First-principles data

Compound & Symmetry & System & Theory & Remark & Result & experiment \\
\hline
ZrSiO4 & I41/amd & W substituting for Si, 1 in 6 & LC-ωPBE & doubtful & calculated widest gap near the Fermi level 7.885 eV & undoped ZrSiO4 (body-centred tetragonal, I41/amd): band gap 6.5 eV (approximate experimental value) \\
NbVI6 & P-31m & neutral Li interstitial, 24-atom cell & DFT-LDA & doubtful: the moment doesn't fit the electron count, so bands are partly filled on this k-mesh & net spin moment of the cell 9.577 μB; largest spin moment on one atom 2.069 μB & - \\
BaNiZnAs2 & I-4m2 & - & vdW-DF3-opt1 & - & density of states within about 0.2 eV of the Fermi level 0.584 states/eV per atom & - \\
Ag3AuS2 & C2/c & neutral Ag vacancy (12-fold site), 24-atom cell, from the pure elements & DFT (PBEsol) & - & formation energy 0.31 eV & - \\
chalcopyrite MgSiAs2 & I-42d & - & WC & - & calculated widest gap near the Fermi level 1.272 eV; calculated gap between filled and empty levels 1.272 eV & optical gap 1.83 eV (at an unstated temperature) \\
TaWS$_3$Se & P1 & - & r2SCAN meta-GGA & - & density of states within about 0.4 eV of the Fermi level 0.412 states/eV per atom & - \\
TaW4Mo5 & P4/mmm & - & DFT-LDA & doubtful & density of states within about 0.2 eV of the Fermi level 0.594 states/eV per atom & - \\
ordered Cu$_2$Sn$_{0.5}$Si$_{0.5}$S$_3$ & Cm & - & rSCAN & doubtful: it includes the strain energy of another functional's geometry & energy of mixing from Cu2SiS3 and Cu2SnS3 in the Imm2 structure 4.024 meV/atom & - \\
Hf2ZrCo & Cmc21 & - & HSE12s & - & calculated band gap 0.00 eV & - \\
HfO2 & C2/m & (110) surface, 8.9 Å film & WC & - & electron affinity 2.44 eV & HfO2 (phase not stated): electron affinity 2.7 eV \\
La3Al4Ge2 & C2/m & (010) surface, 6.5 Å film & r2SCAN meta-GGA & - & density of states within about 0.2 eV of the Fermi level 0.628 states/eV per atom & - \\
BaGaAl & P3m1 & neutral native Ba interstitial (Ba$_{i}$), 54-atom cell & DFT (PBEsol) & - & density of states within about 0.4 eV of the Fermi level 0.704 states/eV per atom & - \\